Computed values

HSE06 hybrid DFT gives Li2SiS3 (No. 36) a calculated band gap of 4.13 eV.
r2SCAN meta-GGA gives GaMgPr (No. 189) (remark: 4f levels left out) a calculated band gap of 0.00 eV.
r2SCAN+D4 gives anti-CdI2-type Ag2F a calculated band gap of 0.00 eV. Experimentally, it has a band gap of 0 eV (a metal, no gap).
HSE06 hybrid DFT gives Gd2CN3Br (No. 65) a calculated band gap of 2.76 eV.